According to DFT (PBE), rhombohedral NdOF [R-3m] has a bulk modulus K of 118 GPa.
According to r2SCAN meta-GGA, monoclinic VCrH2 [C2/m, no. 12] has a density of 5.34 g cm⁻³, an energy relative to competing phases of 105 meV atom⁻¹, a cohesion energy of 3.31 eV per atom and a DOS(EF) of 0.12 per eV per atom.
According to DFT (PBE), tetragonal Ti2CuSb3 [P-4m2, no. 115] has an E_form of -0.3 eV per atom.
At the DFT (PBE) level, monoclinic Ca2HfSnO6 [P21/m, no. 11] shows a net magnetic moment μ of 0.0 μ_B/atom.
According to DFT (PBE), the (1 0 0) facet of cubic ReO3 has an E_surf of 0.8 J/m2.
At the r2SCAN meta-GGA level, tetragonal TlAl2PS6 [I422, no. 97] shows a density of 2.92 g cm⁻³, an energy relative to competing phases of 6 meV atom⁻¹ and a cohesion energy of 3.88 eV per atom.
According to HSE06 hybrid DFT, trigonal Li4BeTeBr4 [P3m1, no. 156] has a calculated energy gap of 3.9 eV.
According to r2SCAN meta-GGA, tetragonal CsNiZnP4 [I-4m2, no. 119] has a density of 4.62 g cm⁻³, an energy relative to competing phases of 109 meV atom⁻¹, a cohesion energy of 3.28 eV per atom and a DOS(EF) of 0.24 per eV per atom.
At the r2SCAN+U level, orthorhombic LiCoSbO4 [Imma, no. 74] shows a density of 5.38 g cm⁻³ and an energy relative to competing phases of 44 meV atom⁻¹.
At the r2SCAN+rVV10 level, monoclinic KNbV2O8 [C2/m, no. 12] shows an E_form of -2.7 eV per atom.
According to r2SCAN meta-GGA, CdSeO3 [P213] has a volume per atom of 14 Å³ per atom. In the lab, CdSeO3 (Pnma) shows a volume of 13.43 Å³/atom (298 K, diffraction).
At the DFT (PBE) level, monoclinic Li2FeCrO4 [P2/c, no. 13] shows a maximum on-site magnetic moment of 3.62 μB, a saturation magnetisation μ_0M_s of 0.00 T and an energy by which FM order is favored over the best competing order of -141 meV per magnetic atom.
At the r2SCAN meta-GGA level, CaYO(BO3) [Pnma] shows a volume per atom of 13 Å³ per atom.
According to r2SCAN+rVV10, tetragonal BaLa2PdO5 [P4/mbm, no. 127] has a calculated energy gap of 2.8 eV.
According to r2SCAN meta-GGA, CeTaN3 [Pnma] has a volume per atom of 13 Å³ per atom.
At the r2SCAN+U level, rhombohedral YFe(BO3)2 [R-3, no. 148] shows a net magnetic moment μ of 0.0 μ_B/atom.
According to r2SCAN meta-GGA, rhombohedral Li3TlHg2Te4 [R3m, no. 160] has a volume per atom of 30 Å³ per atom.
At the DFT (PBE) level, rhombohedral K5CuSb2 [R-3m, no. 166] shows an E_form of -0.4 eV per atom.
According to DFT (PBE), Hf5GaSb3 [P63/mcm] has a net magnetic moment μ of 0.0 μ_B/atom.
At the DFT (PBE) level, W3Mo2Re2C7 [C2] shows an E_form of -0.1 eV per atom.
According to DFT (PBE), half-Heusler YAuSn [F-43m] has an E_form of -0.9 eV per atom.
At the r2SCAN meta-GGA level, orthorhombic BiIrSe [Pmn21, no. 31] shows a bulk modulus K of 121 GPa.
According to PBEsol+DMFT at 600 K with J = 0.1 eV and a fixed double counting, tetragonal NiPdH [P4/mmm, no. 123] (j: 0.1, double counting: fixed, kelvin: 600) has a magnetic-ion character at the poorer band edge in DMFT, set to 0 if gapless or if a wide band determines the gap of 0.0 %.
According to r2SCAN+rVV10, orthorhombic Au2TlP2 [Cmcm, no. 63] has a density of 10.50 g cm⁻³, an energy relative to competing phases of -72 meV atom⁻¹, a cohesion energy of 3.59 eV per atom and a DOS(EF) of 0.28 per eV per atom.